We ran r2SCAN+rVV10 on CaZn2N2 in P-3m1 and found that its volume is 12 Å³/atom. When hexagonal Pd2Ge in P-62m is calculated with r²SCAN, the volume is 15 Å³/atom. When monoclinic KB3O5 in P2_1/c, no. 14 is calculated with revPBE+D3, the volume is 12 Å³/atom. When Ce7Ni3 in P63mc is calculated with r²SCAN, the volume is 25 Å³/atom. We ran PET-OMATPES (a learned potential that was trained on r2SCAN), at its own relaxed structure and not DFT's on monoclinic Ni3Ta in P2_1/m, no. 11 and found that its volume is 12 Å³/atom. As measured, Ni3Ta (Pmmn) has a volume of 12.34 Å³/atom (diffraction). When hexagonal Ti3SiC2 in P6_3/mmc, no. 194 is calculated with vdW-DF3-opt2, the volume is 12 Å³/atom. Experimentally, it has a volume of 11.96 Å³/atom (diffraction). We ran RPBE on γ-CuI and found that its volume is 30 Å³/atom. As measured, CuI (F-43m) has a volume of 29.08 Å³/atom (diffraction). We ran RPBE on orthorhombic ZrSrO3 in Pnma, no. 62 and found that its volume is 14 Å³/atom. Experimentally, ZrSrO3 (Pnma) has a volume of 13.79 Å³/atom (diffraction). When yuanjiangite (SnAu) is calculated with LDA, the volume is 22 Å³/atom. Experiment gives it a volume of 22.35 Å³/atom (diffraction). When triclinic ZnBaP2O7 in P-1, no. 2 is calculated with r2SCANh, the volume is 13 Å³/atom. Experimentally, it has a volume of 13.01 Å³/atom (diffraction). We ran revPBE on tetragonal GaZr2 in I4/mcm, no. 140 and found that its volume is 21 Å³/atom. Measurements on it find a volume of 20.39 Å³/atom (diffraction). We ran revPBE+D3 on FeSi-type OsSi in P213 and found that its volume is 13 Å³/atom. Measurements on OsSi (P213) find a volume of 13.22 Å³/atom (diffraction).